YSbO4 [No. 14] was studied in DD-RSH-CAM with spin-orbit coupling, where its calculated band gap equals 5.67 eV. Bi7O5F11 [No. 5] was studied in HSE06, where its calculated band gap equals 5.31 eV. Experimentally, it has a band gap of 4.05 eV (UV-vis diffuse reflectance). Within DD-RSH-CAM with spin-orbit coupling, WAl2O6 [No. 136] is found to have a calculated band gap of 4.15 eV. Within G0W0 with spin-orbit coupling, GaAlCl4 [P21/c] is found to have a calculated band gap of 7.40 eV. Within HSE06, Sn8Te7S [No. 160] is found to have a calculated band gap of 0.00 eV. Within GW (G0W0@r2SCAN), LiSiB [F-43m] (start: r²SCAN) is found to have a calculated band gap of 0.78 eV. Within HSE06, AuRb2I4 [No. 55] is found to have a calculated band gap of 0.66 eV. Ge2ON2 [No. 36] was studied in HSE06, where its calculated band gap equals 4.43 eV.